{"compound": "Nb3WO8", "space_group": "C2/m", "system": "(001) plane strained biaxially by -0.75%", "method": "PET-OMat-S (machine-learned potential)", "strain-induced change in total energy [meV per atom]": 0.917, "average of the two in-plane principal stresses (tension taken as positive) [GPa]": -1.592}
{"compound": "W3MoC4", "space_group": "Imm2", "method": "MACE-MPA-0 (machine-learned potential)", "remark": "without LO-TO splitting", "highest optical phonon frequency at Γ [cm⁻¹]": 660}
{"compound": "SrCaZr2O6", "space_group": "I-42m", "system": "+2% uniaxial strain along [001], other dimensions held", "method": "DFT-PBEsol", "computed bandgap energy [eV]": 3.69}
{"compound": "SiGe", "space_group": "P63/mmc", "method": "DFT-PBE", "formation energy [eV atom⁻¹]": 0.35}
{"compound": "Ac2ZnGe", "space_group": "Fm-3m", "system": "constrained to the Ac2ZnSn lattice", "method": "DFT-PBEsol", "bulk modulus [GPa]": 35}
{"compound": "BaSb2", "space_group": "P2_1/m", "system": "(001) plane strained biaxially by -1.5%", "method": "DFT-PBEsol", "atomic volume [Å³ per atom]": 33.3}
{"compound": "La3FeAl2O9", "space_group": "P4/mmm", "method": "DFT-PBEsol", "formation energy [eV atom⁻¹]": -3.09}
{"compound": "NiCuO4", "space_group": "Amm2", "method": "rev-vdW-DF2", "formation energy [eV atom⁻¹]": -0.46}
{"compound": "titanium orthosilicate (TiSiO4)", "space_group": "P-3m1", "system": "at p = 4 GPa", "method": "DFT (LDA)", "electron effective mass [mₑ]": 1.16}
{"compound": "Na2LiAg2F5", "space_group": "Imm2", "system": "at 9 GPa", "method": "TPSS", "computed bandgap energy [eV]": 0.81}
{"compound": "LiLa4AuO8", "space_group": "Cmmm", "system": "+1.5% uniaxial strain along [001]", "expt.": "unstrained LiLa4AuO8 (Cmmm): volume = 14.80 Å³/atom (diffraction)", "method": "PET-OMat-S (machine-learned potential)", "atomic volume [Å³ per atom]": 15.1}
{"compound": "Pt2GeSi", "space_group": "Pmc21", "method": "MACE-MPA-0 (machine-learned potential)", "frequency of the lowest Γ-point optical mode (negative values denote imaginary frequencies) [cm⁻¹]": 11.35}
{"compound": "WZ aluminium arsenide", "expt.": "AlAs (phase not stated): smallest direct gap = 3.05 eV (4 K)", "method": "LAK", "computed minimum direct band gap [eV]": 2.492}
{"compound": "W4GeSi7", "space_group": "Amm2", "system": "at 4 GPa", "method": "DFT-PBEsol", "mean density of states in a window of roughly ±0.4 eV centred on EF [states/eV per atom]": 0.133}
{"compound": "MnFe2Co2", "space_group": "Fmmm", "system": "(001) plane strained biaxially by +1.5%", "method": "DFT-PBEsol", "lattice constant a [Å]": 2.798, "b-axis length [Å]": 4.038, "c-axis lattice parameter [Å]": 19.59, "mass per unit volume [g/cm³]": 8.539, "mean nearest-neighbour distance [Å]": 2.404, "shortest bond length from Fe to its first coordination sphere [Å]": 2.403}
{"compound": "BaFeO3", "space_group": "P6_3/mmc", "method": "PBE+U", "mean density of states in a window of roughly ±0.2 eV centred on EF [states/eV per atom]": 0.752, "degree of spin polarisation around EF [%]": 79.73, "max. atomic spin moment ms [μB]": 3.512}
{"compound": "NiIn3", "space_group": "P4/mmm", "method": "DFT-PBE", "frequency of the lowest Γ-point optical mode (negative values denote imaginary frequencies) [cm⁻¹]": -29.61}
{"compound": "Sb2SSeTe", "space_group": "R3m", "system": "(0001) plane strained biaxially by +0.75%", "method": "MACE-MPA-0+D3(BJ) (machine-learned potential)", "atomic volume [Å³ per atom]": 26.8}
{"compound": "Cd4HgSe5", "space_group": "I-4m2", "system": "(100) plane strained biaxially by +1%", "method": "DFT (r2SCAN)", "computed minimum direct band gap [eV]": 0.548}
{"compound": "HfTi2N3", "space_group": "I4/mmm", "method": "DFT-PBE", "lattice constant a [Å]": 3.094, "c-axis lattice parameter [Å]": 13.15, "mass per unit volume [g/cm³]": 8.343, "mean nearest-neighbour distance [Å]": 2.110}
{"compound": "BaCo2Bi2O", "space_group": "P4/mmm", "system": "(001) plane strained biaxially by -1.5%", "method": "MACE-MPA-0 (machine-learned potential)", "strain-induced change in total energy [meV per atom]": 3.312, "average of the two in-plane principal stresses (tension taken as positive) [GPa]": -1.429}
{"compound": "IrCo2", "space_group": "P3m1", "system": "ε_[1-100] = +1%, uniaxial", "method": "MACE-MPA-0 (machine-learned potential)", "atomic volume [Å³ per atom]": 12.5}
{"compound": "GaAlAsSb", "space_group": "R3m", "system": "(0001) plane strained biaxially by +1.6%", "method": "DFT-PBE", "strain perpendicular to the (0001) plane [%]": -0.707}
{"compound": "RuCoIr", "space_group": "I4mm", "method": "DFT-PBEsol", "remark": "doubtful", "c-axis lattice parameter [Å]": 10.81}